Calculated properties

Task: estimate the HSE12s result for Sr3Fe2PbO9 (P-3m1).
Answer: density of states within about 0.4 eV of the Fermi level 0.070 states/eV per atom, spin polarisation near the Fermi level 99.04 % and largest spin moment on one atom 3.884 μB

Q: What does HSE06 give for HfScB4 (P6/mmm)?
A: The density of states within about 0.2 eV of the Fermi level is 0.180 states/eV per atom, the shear modulus (Hill average) is 243.8 GPa, the Young's modulus (Hill average) is 539.2 GPa, the elastic constant C11 is 599.2 GPa, the elastic constant C12 is 46.71 GPa and the elastic constant C13 is 81.33 GPa.

Q: What does HSE06 give for barium zirconium sulfide (BaZrS3) (Cmmm)?
A: The energy of formation is -2.00 eV/atom.

Q: What does rVV10 give for Cu2CrS4 (I-42m) (remark: doubtful: the gap is so narrow that the bands may be inverted)?
A: The hole mass (harmonic mean over directions) is 0.762 m_e.

Task: estimate the HISS+SOC result for TiTaCu (P4/nmm).
Answer: computed band gap 0.00 eV

Q: What does HSE06 give for Be3ZnCd2S4Se2 (P1)?
A: The bulk modulus is 75 GPa.

Task: estimate the PBEsol+DMFT result for Nb2Zn (I4/mmm).
Answer: largest lasting moment of a d shell in the paramagnet 0.124 μB, largest instantaneous moment of a d shell 1.768 μB and mass enhancement of the quasiparticles 1.130

Task: estimate the r2SCAN result for In2S2Se (Imm2).
Answer: energy of formation -0.70 eV/atom

Task: estimate the PBEsol result for calcium stannate (CaSnO3) (Cmcm).
Answer: volume 12.2 Å³/atom
In the lab, CaSnO3 (Pm-3m) shows a volume of 10.97 Å³/atom (diffraction).

Task: estimate the MACE-MPA-0 (machine-learned potential) result for MgLaZnIn (F-43m).
Answer: bulk modulus 46 GPa

Q: What does PBEsol give for LaSn2 (Fd-3m)?
A: The volume is 27.6 Å³/atom.

Q: What does r2SCAN+D3(BJ) give for Zr3SeTe5 (P3m1) (under biaxial strain of +1.6% in the (0001) plane, other dimensions fixed)?
A: The density of states within about 0.2 eV of the Fermi level is 0.167 states/eV per atom, the energy relative to the unstrained cell is 5.029 meV/atom and the mean in-plane stress, positive in tension is 1.578 GPa.

Task: estimate the WC result for NbZr2SiC4 (P3m1).
Answer: computed band gap 0.00 eV

Task: estimate the PET-MAD-S 1.6 (machine-learned potential) result for Y2ScInN4 (P4mm).
Answer: shear modulus (Hill average) 116.3 GPa, Young's modulus (Hill average) 282.2 GPa, elastic constant C11 322.6 GPa, elastic constant C12 66.01 GPa, elastic constant C13 96.95 GPa and elastic constant C33 310.7 GPa

Task: estimate the SevenNet-0 (machine-learned potential) result for VRu3B (Pm-3m).
Answer: lowest optical phonon at the zone centre (negative if imaginary) 73.16 cm⁻¹

Q: What does r2SCAN give for hexagonal-diamond Ge (P63/mmc) (+2.4% biaxial strain in the (11-20) plane) (remark: without LO-TO splitting)?
A: The top optical phonon is 287 cm-1.
When unstrained Ge (4-layer polytype, P63/mmc) is measured, the highest zone-centre phonon is 299 cm⁻¹ (powder, Raman).

Q: What does LDA give for Li2MgPbSe3S (P1) (remark: doubtful)?
A: The mean electron mass is 0.26 m_e.

Task: estimate the PBEsol result for LaYGa2 (Amm2).
Answer: Poisson's ratio (Hill average) 0.281, longitudinal speed of sound in a polycrystal 4.057 km/s, transverse speed of sound in a polycrystal 2.240 km/s and elastic Debye temperature 253.9 K

Task: estimate the r2SCAN+SOC result for Y2ZnGe3 (P-6m2).
Answer: density of states within about 0.2 eV of the Fermi level 0.251 states/eV per atom

Task: estimate the mBJ result for MgCdZn2O4 (P-42m).
Answer: computed band gap 2.63 eV

Task: estimate the PET-OMAD-S (machine-learned potential) result for YHf2Rh3 (P4/mmm).
Answer: bulk modulus 138 GPa

Q: What does TM give for La2CrMoO8 (C2) (uniaxial [001] strain of +2%)?
A: The net moment is 0.17 μB/atom.

Q: What does vdW-DF2 give for Pb2AlTaO6 (Fm-3m)?
A: The shear modulus (Hill average) is 81.23 GPa, the Young's modulus (Hill average) is 208.4 GPa, the elastic constant C11 is 232.5 GPa, the elastic constant C12 is 123.8 GPa, the elastic constant C44 is 106.3 GPa and the highest zone-centre vibration of the computed cell is 761.5 cm⁻¹.

Q: What does LDA give for 1T-platinum disulfide ([1-100]–[0001] shear strain: +1.12%) (remark: doubtful: it relaxed to a cell whose proportions differ from the given one's by over 8%; without LO-TO splitting)?
A: The top optical phonon is 338 cm-1.
Experimentally, PtS2 (P-3m1) has a highest zone-centre phonon of 343 cm⁻¹ (film, Raman).

Task: estimate the r2SCAN+rVV10 result for Cs2KCoH6 (Fm-3m).
Answer: energy of formation -0.31 eV/atom

Task: estimate the PBEsol result for Au2CuSbSe4 (I-42m) (under 1 GPa).
Answer: computed band gap 0.00 eV

Q: What does HSE06 give for Ga3AlP3Sb (Amm2) (at the lattice parameters of Ga3AlAs3Sb)?
A: The computed smallest direct gap is 0.925 eV.

Task: estimate the r2SCAN result for Cs2TlGaCl6 (Fm-3m).
Answer: computed smallest direct gap 3.521 eV

Task: estimate the PET-OMAD-S (machine-learned potential) result for In4Ga2As3PSb2 (P1).
Answer: bulk modulus 53 GPa

Task: estimate the r2SCAN+D3(BJ)-ATM+SOC result for orthorhombic bismuth metasilicate (Cmc21) (uniaxial [100] strain of -3%).
Answer: computed smallest direct gap 2.893 eV

Task: estimate the PET-OMat-S (machine-learned potential) result for CoCu5 (P4/mmm).
Answer: lowest optical phonon at the zone centre (negative if imaginary) 86.41 cm⁻¹

Task: estimate the PET-OMat-S (machine-learned potential) result for HfTiPdCu (P4mm).
Answer: energy of formation -0.39 eV/atom